Simulation summary

| formula | symmetry | case | theory | remark | result | measured |
|---|---|---|---|---|---|---|
| calcium tin oxide (Ca$_2$SnO$_4$) | No. 55 | - | GGA-PBE | - | volume per atom 13.4 Å³ per atom | volume = 13.02 Å³/atom (diffraction) |
| W$_3$Ta$_2$Ge$_5$Si$_5$ | No. 8 | neutral missing Si atom (V$_\text{Si}$) (next to 1 Ge, 4 Si, 4 Ta and 1 W), 45-atom cell, from the pure elements | GGA-PBE | doubtful: it includes the strain energy of another functional's geometry | ΔE$_f$ 2.75 eV | - |
| W$_2$TaGe$_2$Si$_4$ | No. 8 | - | MACE-MPA-0 (machine-learned potential) | - | volume per atom 14.3 Å³ per atom | - |
| intermetallic RuNi | No. 123 | (101) surface plane, 6.4 Å film | GGA-PBEsol | doubtful: it includes the strain energy of another functional's geometry | surface energy per unit area 2.37 J/m2 | - |